[HSE06@PBE] trigonal CdSSeZn (P3m1, trigonal), -3% (0001) biaxial strain: theoretical minimum vertical band gap = 1.134 eV [experiment: Cd0.5Zn0.5S0.5Se0.5 (wurtzite, P63mc): band gap 2.43 eV (film, 300 K, optical transmission)]
[PBE] cubic AsClLi6O5 (F-43m, cubic): theoretical minimum vertical band gap = 3.849 eV
[PBE] trigonal lithium zirconium nitride (Li2ZrN2) (P-3m1, trigonal), +1.5% uniaxial deformation along [11-20]: theoretical minimum vertical band gap = 2.430 eV
[rev-vdW-DF2] rhombohedral AlGaN2 (R-3m, rhombohedral): theoretical minimum vertical band gap = 2.450 eV
[HSE06@PBE] rhombohedral Ge2SeTe (R-3m, rhombohedral): theoretical minimum vertical band gap = 0.437 eV
[PBE] SnGe2O6 (C222): theoretical minimum vertical band gap = 2.600 eV
[PBEsol] monoclinic Mg3O4Zn (P2_1/m, monoclinic): theoretical minimum vertical band gap = 3.127 eV
[PBE] O3-NaO2Rh (R-3m, rhombohedral), -0.75% (0001) biaxial strain: theoretical minimum vertical band gap = 1.447 eV [experiment: unstrained NaO2Rh (R-3m): band gap 1.8 eV (298 K, UV-vis diffuse reflectance)]
[r2SCAN] tetragonal strontium aluminum niobate (Sr2AlNbO6) (P4/mmm, tetragonal), constrained to the Sr2FeNbO6 lattice: theoretical minimum vertical band gap = 1.584 eV
[PBE] VReSe2S2, sheet, -0.5% uniaxial strain in its plane, at right angles to a shortest lattice vector: theoretical minimum vertical band gap = 1.206 eV
[HSE06] cubic sodium metatantalate (Pm-3m, cubic), +1.5% uniaxial deformation along [001]: theoretical minimum vertical band gap = 4.352 eV [experiment: unstrained NaTaO3 (orthorhombic perovskite, Pnma): band gap 4.0 eV]
[PBE] monoclinic Cu7InO4 (C2/m, monoclinic), +1.5% (001) biaxial strain: theoretical minimum vertical band gap = 0.670 eV